Simulation summary

HSE03 gives BaCaCoWO6 (F-43m) a theoretical band gap of 0.00 eV.

GW (G0W0 from r2SCAN) predicts that rutile-type ZrO₂ (P4₂/mnm, no. 136) has a theoretical band gap of 5.34 eV. In the lab, ZrO2 (P21/c) shows a band gap of 5.5 eV.

HSE12s predicts that a (001) thin film of Mg₅TiIr₆ (≈13-Å-thick layer, film plane {110} in the underlying cubic frame, outermost Mg exchanged for In) has a theoretical band gap of 0.00 eV.

r2SCAN+SOC predicts that the (100) face of TaIr₅ (Cmmm, no. 65) (3.9 Å thick layer) has a theoretical band gap of 0.00 eV.

HSE12s gives the (100) face of Au₂PdSn (I4̄m2, no. 119) (4.1 Å thick layer) a theoretical band gap of 0.00 eV.

PBEsol predicts that the (001) face of UB₁₂ (Fm3̄m, no. 225) (7.4 Å thick layer) has a theoretical band gap of 0.00 eV. As measured, bulk UB12 (cubic UB12 type, Fm-3m) has a band gap of 0 eV (a metal, no gap).

LDA gives SnGeCSi₅ (P222, no. 16) a theoretical band gap of 0.00 eV.

HISS predicts that the (100) face of ordered Mg₀.₂Cd₀.₈Se (I4̄, no. 82) (9.6 Å thick layer) has a theoretical band gap of 1.97 eV.

HSE12s predicts that BaTiAs₂O₈ (P3̄, no. 147) has a theoretical band gap of 4.90 eV.

PBEsol gives the (112̄0) face of AgCu₂ (P3̄m1, no. 164) (4.0 Å thick layer) a theoretical band gap of 0.00 eV.

HSE06 gives the (112̄0) face of Al₄NP₃ (R3m, no. 160) (9.2 Å thick layer) a theoretical band gap of 1.79 eV.

HSE06 gives the (100) surface of Ti8In (I4/mmm) (4.4 Å film) a theoretical band gap of 0.00 eV.

HSEsol gives the (100) face of Mg₂Ru₂P (P4/mbm, no. 127) (12.0 Å thick layer) a theoretical band gap of 0.00 eV.

HSEsol predicts that the (112̄0) face of RuNi (P3m1, no. 156) (6.6 Å thick layer) has a theoretical band gap of 0.00 eV.

HISS predicts that the (010) face of BaCuCrTe₃ (P2₁/m, no. 11) (6.3 Å thick layer) (remark: doubtful: the k-points may have missed a band edge, or a crossing of bands) has a theoretical band gap of 0.37 eV.

r2SCAN+rVV10 predicts that the (110) surface of ScRhCoIn (F-43m) (11.0 Å film) has a theoretical band gap of 0.00 eV.

r2SCAN gives W2AlInO8 (P-3m1) a theoretical band gap of 3.19 eV.

r2SCAN predicts that the (110) face of MgSc₂Ir (Fm3̄m, no. 225) (11.7 Å thick layer) has a theoretical band gap of 0.00 eV.

HSE06 predicts that the (0001) face of Ag₂ZrCl₆ (R3̄, no. 148) (11.7 Å thick layer) has a theoretical band gap of 4.01 eV.

r2SCAN+SOC gives the (112̄0) face of Ti₂NbMoC₄ (R3̄m, no. 166) (4.6 Å thick layer) a theoretical band gap of 0.00 eV.

TM predicts that the (110) face of K₂LiInAs₂ (Cmce, no. 64) (9.9 Å thick layer) has a theoretical band gap of 0.85 eV.

PBEsol+DMFT gives Cr₆Rh₅Pt (Immm, no. 71) a theoretical band gap of 0.00 eV.

HSE06 gives the (010) surface of CaWO4 (P2/c) (11.5 Å film) a theoretical band gap of 5.38 eV.

r2SCAN predicts that LaCoPO (P4/nmm, no. 129) has a theoretical band gap of 0.00 eV. Experimentally, it has a band gap of 0 eV (metallic, no gap).